DFT results

Formula, Symmetry, System, Theory, Remark, Calculated band gap [eV], experiment
ferroelectric lithium niobate(11-20) surface, R3c, d_slab = 7.6 Å, HSE06@PBE, -, 4.6, "bulk LiNbO3 (R3c): optical gap 3.78 eV (single crystal, indirect, non-reduced crystal, optical absorption)"
ordered Sn0.5Ge0.5O2(110) surface, I41md, d_slab = 6.9 Å, HSE06@PBE, -, 3.3, -
Cd2IP3(001) surface, C2/c, d_slab = 7.4 Å, PBEsol, -, 0.3, bulk Cd2IP3 (C2/c): band gap 1.74 eV (powder)
cadmium silicon arsenide, -, "thin film exposing the (11-20) face, ~8 Å thick, indexed on the ordered crystal's axes, outermost As replaced by Bi", PBE+D3(BJ), -, 0.2, -
CoNiAl2, P4/mmm, -, RPBE, -, 0.0, -
ClPZr, P3m1, "freestanding sheet, 3-layer slab", HSE06@PBE, -, 1.4, -
ReS4W, Pm, -, PBE, -, 0.0, -
ordered Mg0.5Zn0.5O(11-20) surface, P-6m2, d_slab = 8.8 Å, HSE06@PBE, -, 2.9, "Mg0.5Zn0.5O (alloy): band gap 4.5 eV (film, metastable solid solution)"
Rb3Bi, P63/mmc, "(0001) surface, 11.6 Å film", revPBE+D3(BJ), doubtful: the gap is so narrow that the bands may be crossed or inverted, 0.1, -
N4PbSi2, Cc, -, HSEsol, -, 2.0, -
GeHfO7Sc2, Cm, -, PBEsol, -, 4.4, -
YScInN3, I4mm, "(110) surface, 7.0 Å film", PBEsol, -, 0.9, -
magnesium metasilicate, C2/m, -, HSE06@PBE, -, 6.6, "MgSiO3 (enstatite, Pbca): band gap 8.8 eV (300 K, normal-incidence specular reflectance)"
ordered W0.5Mo0.5Se2, C2/m, -, HSE06@PBE, -, 1.2, "W0.5Mo0.5Se2 (monolayer, P63/mmc): optical gap 1.65 eV (monolayer, 12 K, photoluminescence)"
Ba4HfO6, R-3c, -, PBE, -, 3.2, -
ordered Mg0.75Zn0.25Se0.25S0.75, Pm-3m, -, PW91, doubtful: so small a gap may close between the k-points, 0.1, -